[HISS] ThSi2-type YSi2 (1 1 0) [I41/amd], film 5.5 angstroms in thickness: calculated band gap = 0.00 eV; vs observed: bulk YSi2 (phase not stated): band gap 0 eV (metallic, no gap)
[GGA-PBEsol] SrAu2Ga2Sn (11-20) [P-3m1], film 4.5 angstroms in thickness: calculated band gap = 0.00 eV
[rev-vdW-DF2] IrP2 (0 1 0) [P21/c], film 11.6 angstroms in thickness (remark: doubtful: the gap is so narrow that the bands may be crossed or inverted): calculated band gap = 0.09 eV; vs observed: bulk IrP2 (arsenopyrite, P21/c): optical gap 1.1 eV (single crystal, 295 K, contains 0.24 wt% Sn and 0.006 wt% Cu, optical absorption)
[HSE06+D3(BJ)] AsP [P21/m], nanosheet, 3 ML: calculated band gap = 1.20 eV; vs observed: bulk P0.5As0.5 (alloy, Cmce): band gap 0.26 eV (absorption edge from polarised infrared reflection)
[HSE06] La2Pt2Au [P4/mbm], (100) surface, 11.5 Å film: calculated band gap = 0.00 eV
[HSE12s] Cs2Cu2SSe [Amm2]: calculated band gap = 2.95 eV
[HSE06] NaTbS2 [R-3m], (11-20) surface, 4.0 Å film: calculated band gap = 3.90 eV
[HSE06] Fe3Pt4Ni2 [C2/m]: calculated band gap = 0.00 eV